| Crystal | Space group | Case | Theory | Remark | Result | measured |
|---|---|---|---|---|---|---|
| rock-salt sodium chloride | Fm-3m | - | optB88-vdW | - | mean atomic volume 21.9 Å³ per atom | volume = 22.42 Å³/atom (295 K, diffraction) |
| antifluorite lithium sulfide | Fm-3m | +3% biaxial strain parallel to (110) | PET-MAD-S 1.6 (machine-learned potential) | - | mean atomic volume 16.1 Å³ per atom | unstrained Li2S (Fm-3m): volume = 15.62 Å³/atom (diffraction) |
| tetragonal platinum(II) sulfide | - | biaxially strained by -4.5% in the (001) plane, cell otherwise fixed | DFT (r2SCAN) | - | strain energy 72.06 meV/atom; average in-plane stress (tensile positive) -15.07 GPa | - |
| purple plague (AuAl<sub>2</sub>) | - | - | revTPSS | - | formation enthalpy -0.34 eV per atom | formation enthalpy = -30.2 kcal/mol (298 K) |
| In<sub>2</sub>ScAlN<sub>4</sub> | R-3m | - | DFT-LDA | - | mean atomic volume 10.9 Å³ per atom | - |
| LiKTe | P4/nmm | uniaxially strained by +2% along [001] | hybrid DFT (HSE06) | - | theoretical VBM–CBM gap 3.18 eV | - |
| L12 scandium trialuminide | - | at 20 GPa | DFT (PBEsol) | - | density of electronic states g(E) within roughly 0.2 eV on either side of the Fermi level 0.260 states/eV per atom; mean magnitude of the group velocity on the Fermi surface 8.586 10⁵ m/s; VRH shear modulus G 116.4 GPa; VRH Young's modulus 283.0 GPa; stiffness matrix element C11 299.1 GPa; stiffness matrix element C12 98.95 GPa | ScAl3 (L1_2, Pm-3m) at ambient pressure: Young's modulus = 166 GPa (298 K); ScAl3 (Pm-3m) at ambient pressure: shear modulus = 68 GPa |
| Mo<sub>2</sub>NbW | P2/m | - | DFT (PBE) | - | mean atomic volume 16.4 Å³ per atom | - |
| B32 GaLi | - | -3% biaxial strain parallel to (001) | DFT (r2SCAN) | without LO-TO splitting | highest optical phonon frequency at Γ 386 cm⁻¹ | - |
| GaInN<sub>2</sub> | R3m | uniaxially strained by -0.5% along [0001] | PBE+D3 | - | mean atomic volume 13.8 Å³ per atom | - |
| MoTa | Pm-3m | - | DFT (PBEsol) | - | mean atomic volume 16.3 Å³ per atom | - |
| TaRu2Al | P4/mmm | - | DFT (r2SCAN) | - | stiffness matrix element C33 457.3 GPa; stiffness matrix element C44 141.3 GPa; ν<sub>H</sub> 0.263; longitudinal sound speed in the polycrystalline material 6.167 km/s; speed of sound (shear waves, polycrystal) 3.498 km/s; Debye temperature Θ<sub>D</sub> from the average sound velocity 474.7 K | - |
| wurtzite zinc oxide | P6<sub>3</sub>mc | - | GW (G₀W₀@PBE) | - | theoretical lowest direct band-gap energy E<sub>dir</sub> 1.897 eV | band gap = 3.4 eV (298 K) |
| CuIrMo<sub>2</sub> | Pmm2 | - | DFT (PBEsol) | without LO-TO splitting | highest optical phonon frequency at Γ 254 cm⁻¹ | - |
| CdPd | P-6m2 | - | DFT (r2SCAN) | without LO-TO splitting | highest optical phonon frequency at Γ 197 cm⁻¹ | - |
| cubic Laves phase Ni<sub>2</sub>La | - | - | DFT (r2SCAN) | - | bulk resistivity at room temperature 33.6 μΩ cm | - |
| rock-salt magnesium sulfide | - | - | RPBE | - | CBM effective mass 0.36 m0 | - |
| CsCl-type CaPd | - | - | DFT-LDA | - | stiffness matrix element C11 91.31 GPa; stiffness matrix element C12 64.91 GPa; stiffness matrix element C44 35.22 GPa; ν<sub>H</sub> 0.354; longitudinal sound speed in the polycrystalline material 4.136 km/s; speed of sound (shear waves, polycrystal) 1.964 km/s | - |
| half-Heusler PtHfGe | F-43m | +1% biaxial strain parallel to (110) | MACE-MPA-0 (machine-learned potential) | - | mean atomic volume 19.8 Å³ per atom | - |
| antifluorite Rb2Te | Fm-3m | - | DFT (r2SCAN) | - | theoretical lowest direct band-gap energy E<sub>dir</sub> 2.490 eV | - |
| Al<sub>3</sub>SbAs<sub>2</sub> | I-4m2 | - | DFT-LDA | - | speed of sound (shear waves, polycrystal) 3.027 km/s; Debye temperature Θ<sub>D</sub> from the average sound velocity 346.7 K | - |
| potassium iodide (KI) | Fm-3m | - | PET-OMAD-S (machine-learned potential) | - | longitudinal sound speed in the polycrystalline material 2.464 km/s; speed of sound (shear waves, polycrystal) 1.300 km/s; Debye temperature Θ<sub>D</sub> from the average sound velocity 123.5 K | longitudinal speed of sound = 2.623 km/s, transverse speed of sound = 1.382 km/s (rock salt, single crystal, 295 K, Hill average of single-crystal constants, ultrasonic pulse), Debye temperature = 132 K (limit as T approaches 0 K) |
| β-tin(II) telluride | - | at 1.5 GPa | DFT (PBEsol) | - | VRH shear modulus G 32.18 GPa; VRH Young's modulus 80.64 GPa; stiffness matrix element C11 155.2 GPa; stiffness matrix element C12 3.95 GPa; stiffness matrix element C44 16.61 GPa; ν<sub>H</sub> 0.253 | SnTe (Fm-3m) at ambient pressure: shear modulus = 19.7 GPa (ultrasonic pulse echo), Young's modulus = 51.2 GPa (ultrasonic pulse echo), C11 = 112.5 GPa (298 K), C12 = 7.5 GPa (298 K), Poisson's ratio = 0.3 (ultrasonic pulse echo); SnTe (rock salt, Fm-3m) at ambient pressure: C44 = 11.33 GPa (300 K) |
| tetragonal thallium indium diselenide | I4/mcm | - | HSE06@PBE | - | theoretical lowest direct band-gap energy E<sub>dir</sub> 0.912 eV | smallest direct gap = 1.36 eV (TlSe type, single crystal, forbidden direct transition, extrapolated to zero pressure, optical absorption) |